DFT results

According to BEEF-vdW, the neutral H interstitial (H_{i}) in tetragonal SrGa6 intermetallic (space group No. 123) (28-atom simulation cell, Sr-rich chemical potentials) (remark: doubtful: it includes the strain energy of another functional's geometry) has a ΔE_f of 1.7 eV. At the GGA-PBEsol level, Cd on the Ag site (CdAg) in trigonal Ag2Zn7 intermetallic (space group No. 162) (1 of 6 replaced) shows a ΔE_sub of 0.4 eV. At the GGA-PBEsol level, Sb on the Se site (SbSe) (next to 1 Bi and 3 In) in orthorhombic In2BiSe4 (indium bismuth selenide) (space group No. 74) (1 of 16 replaced) shows an average DOS within approximately ±0.4 eV of the Fermi level of 0.218 states/eV per atom. According to GGA-PBEsol, Fe on the Cu site (FeCu) in cubic Mg2NiCu intermetallic (space group No. 225) (1 of 8 replaced) has an average DOS within approximately ±0.4 eV of the Fermi level of 0.534 states/eV per atom, a near-E_F spin polarization of -18.75 %, a net magnetic moment of the simulation cell (spin only) of 2.553 μ_B and a maximum local spin moment of 2.339 μ_B. According to HSE, As on the S site (AsS) (site 1 of 2) in rhombohedral KIrS2 (potassium iridium sulfide) (space group No. 160) (1 of 14 replaced) has a calculated largest gap near E_F of 1.825 eV and a calculated electronic gap between occupied and empty levels of 0.000 eV. At the PBEsol+DMFT level, monoclinic VPt2S4Te2 (space group No. 12) shows a calculated bandgap energy of 0.0 eV. At the LDA level, the (11-20) face of rhombohedral Y2SnC (yttrium tin carbide) (space group No. 166) (5.4 Å thick film) shows an average DOS within approximately ±0.2 eV of the Fermi level of 0.600 states/eV per atom. At the r2SCAN+SOC level, a neutral Na antisite on the Tl site (NaTl) in monoclinic NaTlS3 (sodium thallium sulfide) (space group No. 8) (supercell size: 30 atoms) shows a calculated largest gap near E_F of 1.384 eV and a calculated electronic gap between occupied and empty levels of 1.384 eV. According to LDA, a neutral O-site vacancy (VO) in tetragonal Rb4IrO4 (rubidium iridium oxide) (space group No. 87) (supercell size: 36 atoms) (remark: not the ground state) has a net magnetic moment of the simulation cell (spin only) of 8 μ_B and a maximum local spin moment of 1.422 μ_B. According to r²SCAN, a neutral Si-on-Ge antisite (next to 4 Si) in GeSi2 (space group P21/m) (48-atom cell) has a calculated largest gap near E_F of 0.691 eV and a calculated electronic gap between occupied and empty levels of 0.691 eV. At the r²SCAN level, Ge substituting for As (next to 4 Al) in GaAl3PAs3 (space group Amm2) (1 in 18) shows a calculated largest gap near E_F of 1.374 eV and a calculated electronic gap between occupied and empty levels of 0.000 eV. At the HSE level, a neutral Ni-on-Ir antisite (next to 12 Ir) in Ir3Ni (space group P-6m2) (36-atom cell) shows an average DOS within approximately ±0.4 eV of the Fermi level of 0.933 states/eV per atom. At the GGA-PBEsol level, the (110) face of tetragonal Zr3Mn2Zn intermetallic (space group No. 123) (4.5 Å thick film) shows a WF of 3.9 eV. At the r²SCAN level, the (11-20) face of rhombohedral Mg3La2Zn3 intermetallic (space group No. 160) (5.0 Å thick film) shows a mean distance to the closest neighbouring atom of 2.988 Å, a film thickness measured between the outermost atomic centers of 3.782 Å and a smallest interatomic separation of 2.912 Å. At the GGA-PBEsol level, a (110) film of Sc4RhGa3 (about 9 Å thick, with Al for the outermost Ga) shows a mean distance to the closest neighbouring atom of 2.789 Å, a separation of the outermost nuclei along the surface normal of 7.299 Å and a substituent–host nearest-neighbor distance in the film of 2.857 Å. At the r²SCAN level, the (10-10) face of hexagonal Mg3Y3PtSi2 (magnesium yttrium platinum silicide) (space group No. 189) (6.2 Å thick film) shows a WF of 3.0 eV. At the r²SCAN level, a neutral Ca-site vacancy (VCa) in hexagonal Ca2Zn2SiGe (space group No. 187) (supercell size: 24 atoms) shows an average outward relaxation of the first-neighbor shell around the defect of -0.035 Å and a max. displacement of host atoms of 0.125 Å. According to HSE12s, the (100) face of tetragonal MgZrRh intermetallic (space group No. 129) (6.5 Å thick film) has a calculated bandgap energy of 0.0 eV. When K4ZnP2 (R-3m) is measured, the volume is 34.53 Å³/atom (diffraction). At the GGA-PBEsol level, rhombohedral K4ZnP2 (potassium zinc phosphide) (space group No. 166) shows a V/N of 33 A^3/atom. According to GGA-PBEsol, Y2Hf2N3 (space group C2/m) has a V/N of 15 A^3/atom. According to r2SCAN+SOC, Cu on the Au site (CuAu) in monoclinic Sr8RhAu2 intermetallic (space group No. 12) (1 of 6 replaced) has an average DOS within approximately ±0.4 eV of the Fermi level of 0.667 states/eV per atom. At the WC level, rhombohedral Mg2Cd3S3Te2 (space group No. 160) (remark: doubtful: the gap is so narrow that the bands may be inverted) shows a directionally averaged hole effective mass (harmonic mean) of 0.272 m₀. According to r²SCAN, monoclinic SnGeSe4 (space group No. 15) (remark: doubtful) has a conduction-band effective mass of 0.35 m₀. At the SCAN+rVV10 level, In substituting for Sn in Cu2ZnSnS4 (space group P-42c) (1 in 4) (remark: doubtful: it includes the strain energy of another functional's geometry) shows a ΔE_sub of -0.5 eV. According to HSE, the (11-20) face of delafossite ScCuO2 (space group No. 166) (6.4 Å thick film) has an E_surf of 1.0 J/m^2. At the r²SCAN level, the (101) surface of Fe5AlSi4 (space group P4/mmm) (5.4 Å film) shows a net magnetic moment μ of 0.6 μ_B/atom. According to GGA-PBEsol, Hg on the Ga site (HgGa) in tetragonal BaRh2GaAs (barium rhodium gallium arsenide) (space group No. 107) (1 of 5 replaced) has a ΔE_sub of 1.1 eV. At the r²SCAN level, the (100) face of monoclinic AuSn4Sb2 (gold tin antimonide) (space group No. 12) (17.8 Å thick film) shows an E_surf of 0.5 J/m^2. According to r2SCAN+SOC, W on the Y site (WY) in rhombohedral Ca3LaY3Te8 (calcium lanthanum yttrium telluride) (space group No. 166) (1 of 6 replaced) has an average DOS within approximately ±0.4 eV of the Fermi level of 0.352 states/eV per atom. At the GGA-PBEsol level, vanadium on the Sn site in tetragonal Cd2SnSe4 (cadmium tin selenide) (space group No. 82) (1 of 5 replaced) shows a net magnetic moment of the simulation cell (spin only) of 0.979 μ_B and a maximum local spin moment of 0.863 μ_B. According to HSE, Pb on the Sn site (PbSn) (site 1 of 3) in monoclinic Sn3GeSi6 (space group No. 8) (1 of 9 replaced) has a calculated largest gap near E_F of 0.607 eV and a calculated electronic gap between occupied and empty levels of 0.607 eV. At the PET-OMAD-S (machine-learned potential) level, Y3AgZn2 (space group P4/mmm) (remark: without LO-TO splitting) shows a highest-frequency Γ mode without LO–TO splitting of 147 cm-1.